Simulation summary

| crystal | symmetry | system | theory | result | lab value |
|---|---|---|---|---|---|
| AgMgInTe<sub>3</sub> | Cm, monoclinic | - | PBE0-1/3 | calculated smallest direct gap 2.295 eV | - |
| InAl4As4Sb | R3m | -1% biaxial strain in the (0001) plane | HSE | calculated smallest direct gap 1.336 eV; hole mass (harmonic mean over directions) 0.267 m_e; energy relative to the unstrained cell 2.402 meV/atom; mean in-plane stress, positive in tension -1.524 GPa | - |
| Ba<sub>4</sub>SnGe<sub>3</sub>O<sub>12</sub> | P1, triclinic | (001) plane strained biaxially by +1% | HSE | calculated smallest direct gap 4.769 eV; energy relative to the unstrained cell 0.738 meV/atom; mean in-plane stress, positive in tension 0.909 GPa | - |
| KSiO2H | Cmcm | - | DSH | calculated smallest direct gap 9.592 eV | - |
| AgCd<sub>2</sub>GaS<sub>4</sub> | I-42m, tetragonal | - | HSE | calculated smallest direct gap 2.117 eV; hole mass (harmonic mean over directions) 0.588 m_e | AgCd2GaS4 (Pmn21): band gap = 2.28 eV (single crystal, 297 K, optical absorption edge) |
| Bi<sub>4</sub>Sc<sub>4</sub>Se<sub>8</sub>TeS<sub>3</sub> | Pm, monoclinic | - | rev-vdW-DF2 | calculated smallest direct gap 0.883 eV | - |
| SO3 | P21/c | +6.75% shear strain between [001] and [010] | LDA | calculated smallest direct gap 5.577 eV | - |
| SnS2 | Fd-3m | +1.2% shear strain between [001] and [110] | DD-r2SCANH | calculated smallest direct gap 2.480 eV | unstrained SnS2 (P-3m1): smallest direct gap = 2.88 eV (optical measurement) |
| NaNCO | R3m, rhombohedral | - | HSE | calculated smallest direct gap 6.103 eV; hole mass (harmonic mean over directions) 2.499 m_e | - |
| InAlN2 | P3m1 | - | HSE06@PBE | calculated smallest direct gap 1.698 eV | Al0.5In0.5N (alloy, wurtzite, P63mc): optical gap = 2.56 eV (film, sputtered on sapphire, degenerate n-type 10^20-10^21 cm-3, Burstein-Moss shifted) |
| C<sub>4</sub>H<sub>12</sub>Br<sub>6</sub>O<sub>4</sub>Ta<sub>2</sub> | P-1, triclinic | pressure: 1.5 GPa | LDA | calculated smallest direct gap 2.418 eV | - |
| C6H8N10O10 | P-1 | +0.5% biaxial strain in the (001) plane | HSE06+D3 | calculated smallest direct gap 3.613 eV; energy relative to the unstrained cell -0.099 meV/atom; mean in-plane stress, positive in tension 0.104 GPa | - |